1. hexagonal MgRh6P4 in P-6m2, No. 187: DFT (r2SCAN) atomic volume 13.7 Å³/atom; vs measured: volume = 13.69 Å³/atom (diffraction)
2. Cu3Zn(OH)6Cl2 in P-3m1: r²SCAN+rVV10 atomic volume 10.7 Å³/atom; vs measured: Cu3Zn(OH)6Cl2 (R-3m): volume = 10.51 Å³/atom (130 K, diffraction)
3. HfZrCl6 in P31m: r²SCAN+rVV10 atomic volume 26.1 Å³/atom
4. orthorhombic Li2TiN2 in Ibam, No. 72: hybrid DFT (HSE06) atomic volume 11.4 Å³/atom